First-principles data

compound	symmetry	case	functional	remark	result	lab value
Bi3SbTe6	-	neutral Te vacancy (site 1 of 6) in a sheet, 20-atom cell	DFT (PBE)	-	valence band maximum below the vacuum level 4.90 eV	-
SnSi3Ge4	Amm2	-	DFT (PBE)	-	E_f 0.07 eV/atom	-
CSi3	P-4m2	As substituting for C, 25% As	MS2	-	electronic DOS in a window of about ±0.4 eV centered on the Fermi energy 0.146 states/eV per atom	-
Hf3ZrSSe7	Cm	-	PET-MAD-S 1.6+D3(BJ) (machine-learned potential)	without LO-TO splitting	highest phonon wavenumber at q = 0 (without LO–TO splitting) 287 cm^-1	-
Hf2 S6 Zr1	C2/m	ultrathin sheet, 1 layer	DFT (LDA)	doubtful: it includes the strain energy of another functional's geometry	E_f -1.66 eV/atom	-
N6 Nb2 Ta1 V3	P-6	-	TPSS	-	volume 10.7 Å³/atom	-
In1 N3 Sc1 Y1	I4mm	-	DFT (PBE)	without LO-TO splitting	highest phonon wavenumber at q = 0 (without LO–TO splitting) 567 cm^-1	-
tungsten disilicide	-	(0001) thin film, about 9 Å thick, with As for the outermost Si	RPBE	-	electronic DOS in a window of about ±0.2 eV centered on the Fermi energy 0.624 states/eV per atom	-
silver diphosphide	P2_1/c	neutral Ag interstitial, 24-atom cell	DFT (PBE)	-	largest atomic shift in the host crystal 0.761 Å	-
NaAlTe2	Amm2	neutral Al-on-Na antisite, 36-atom cell	PBE+D3(BJ)	-	average outward displacement of the defect's nearest neighbors -0.059 Å; largest atomic shift in the host crystal 0.115 Å	-
Janus SnSSe	-	-	HSE06@PBE	-	calculated lowest direct bandgap 1.990 eV	-
ordered GaP0.4As0.6	Imm2	-	PBEsol+D3	-	calculated band gap Eg 0.92 eV	GaP0.4As0.6 (alloy, F-43m): band gap = 1.91 eV (300 K)
aluminum oxide	-	(0001) thin film, about 9 Å thick, with Sc for the outermost Al	DFT (PBEsol)	-	valence band maximum below the vacuum level 2.92 eV	-
Al2 Cu1 Ir1	P4/mmm	Zn replacing Al, 12.5% Zn	DFT (r2SCAN)	-	unit-cell parameter a 2.977 Å; cell parameter along the c axis 5.941 Å; average nearest-neighbor distance at the 8-coordinate dopant site 2.605 Å; volumetric strain based on volume per atom -0.091 %	-
Mo1 S1 Se1	P3m1	ultrathin sheet, 2 layers	DFT (LDA)	-	E_vac − E_CBM 4.81 eV	-
ordered SnSe0.5S1.5	P-3m1	ultrathin sheet, 3 layers	PBE+D3(BJ)	-	mean nearest-neighbour (NN) spacing 2.612 Å; thickness between the outermost atoms 15.09 Å; average interlayer spacing 5.908 Å	-
Mo1 S1 Te3 W1	C2/m	ultrathin sheet, 2 layers	rVV10	-	valence band maximum below the vacuum level 5.23 eV	-
Ag3Pt	Pm-3m	(111) surface, 4.6 Å film	DFT (LDA)	-	work function 5.32 eV	-
NbMoAs4	C2/m	(100) surface, 16.8 Å film	PET-OMat-S (machine-learned potential)	-	γ_surf 0.15 J m⁻²	-
(010)-oriented K2 Pb1 Si1 Te4 surface	C2/m	6.3 Å film	WC	-	valence band maximum below the vacuum level 3.23 eV	-
CaO	-	(001) film, about 14 Å thick	DFT (PBE)	-	valence band maximum below the vacuum level 3.97 eV	-
pyrite iron(II) disulfide	-	Co replacing Fe, 1 in 8	DFT (PBE)	doubtful	total magnetization of the cell 0.330 μB; maximum site-projected spin moment 0.164 μB	-
(110)-oriented Ga1 In1 Pt1 surface	F-43m	8.8 Å film	WC	-	work function 4.39 eV	-
Hg3 S1 Te2	P3m1	Ga replacing Hg (next to 4 Te), 1 in 12	DFT (PBE)	doubtful: it includes the strain energy of another functional's geometry	substitutional energy -0.18 eV	-